Compound, Symmetry, Case, Theory, Remark, Result, expt.
K2FeGaO4, I-4, -, r2SCAN+rVV10, -, cell volume per atom 15.1 Å³/atom, -
BaPb3, #166, -, r²SCAN, -, formation energy per atom -0.49 eV per atom, formation enthalpy = -176 kJ/mol
Na2MnCl4, #131, -, r2SCAN+U, -, formation energy per atom -1.88 eV per atom, -
Cd2Ti4N3, R-3m, -, r²SCAN, -, formation energy per atom -1.37 eV per atom, -
Rb2V2OS2, #139, -, r2SCAN+rVV10, -, maximum local magnetic moment 1.98 μ_B; magnetic polarization J 0.00 T; FM stabilisation energy against the most favourable competing order -317 meV per magnetic atom, -
Mn5O8, R-3m, -, r2SCAN+U, -, crystal density 4.81 g cm⁻³, "Mn5O8 (monoclinic, C2/m): density = 4.85 g/cm³ (293 K)"
lead sesquioxide, #167, "gap: HSE06, wavelength: 589, thickness: 500", "r2SCAN with independent particles and HSE06's gap, at 589 nm", -, refractive index at 589 nm (for photon energies below the direct gap) 2.43; birefringence Δn at 589 nm for a photon energy below the direct gap 0.074, -
LaCu2O4, I41/a, no spin, PBE, -, formation energy per atom -1.61 eV per atom, -
BiCdS2Br, #12, -, PBE, -, formation energy per atom -0.58 eV per atom, -
Cs5MnO4, #2, -, r²SCAN, -, crystal density 4.66 g cm⁻³; energy relative to competing phases 43 meV atom⁻¹; E_coh 3.25 eV per atom, -
magnesium oxide, #109, -, r2SCAN+U, -, cell volume per atom 9.6 Å³/atom, "MgO (Fm-3m): volume = 9.31 Å³/atom (296 K, diffraction)"
Zr3Te, #82, -, r²SCAN, -, crystal density 7.25 g cm⁻³; energy relative to competing phases -22 meV atom⁻¹; E_coh 5.41 eV per atom; DOS(E_F) 0.70 per eV per atom, -
BaRh3Pb2, #59, -, r²SCAN, -, net magnetic moment μ 0.00 μB per atom, -
ScNbNiC3, #129, -, r²SCAN, -, cell volume per atom 10.4 Å³/atom, -
Mn5O6, #5, -, r²SCAN, the magnetic order is undecided, maximum local magnetic moment 3.82 μ_B; magnetic polarization J 0.00 T; FM stabilisation energy against the most favourable competing order -124.8 meV per magnetic atom, -
Co2MnS6, Pnnm, -, PBE, -, net magnetic moment μ 0.11 μB per atom, -